First-principles data

PBE+D4 run on magnesium oxide finished: calculated E_g = 4.69 eV [observed: band gap = 8.0 eV (probably optical gap)]
PBEsol run on Rb4IBr3 (#221) finished: calculated E_g = 4.03 eV
HSE06 run on hexagonal diamond Si (P63/mmc) finished: calculated E_g = 0.99 eV [observed: band gap = 1.2 eV (4-layer polytype, optical transmission)]
HSE06@PBE run on Li3Sb (Fm-3m) finished: calculated E_g = 1.21 eV [observed: band gap = 1.25 eV (β)]
LAK run on Li-Mg compound Li5Mg3 (#65) finished: calculated E_g = 0.00 eV
WC run on CdZn2SSe2 (I-4m2), on the lattice of MgZn2SSe2 finished: calculated E_g = 1.07 eV
SCAN run on cadmium telluride, +1% (001) biaxial strain finished: calculated E_g = 0.94 eV [observed: unstrained CdTe (sphalerite, F-43m): band gap = 1.5 eV (at Γ)]
PBEsol run on zinc-blende AlAs (F-43m), +4.5% uniaxial strain along [001] finished: calculated E_g = 1.17 eV [observed: unstrained AlAs (zincblende, F-43m): band gap = 2.23 eV (0 K)]